r²SCAN gives a (64̄2̄1)-oriented surface of V₆Mo (R3̄) a work function of 3.78 eV. r²SCAN predicts that strontium indate (Fd3̄m) has a volume of 15.2 Å³ per atom. In experiments on SrIn2O4 (Pnma), the volume is 13.10 Å³/atom (diffraction). r2SCAN+rVV10 predicts that a (201)-oriented surface of perovskite thulium cobaltite (spin-unpolarized) (remark: may be polar) has a surface energy of 2.26 J/m². r2SCAN+U gives BiNiIO₆ (P3̄1c) a free path beyond which half of the heat is carried at 300 K by the Boltzmann equation in r2SCAN+U of 23.2 nm and a share of the heat-carrying phonons' scattering that is by four-phonon collisions at 300 K by the Boltzmann equation in r2SCAN+U of 7.7 %.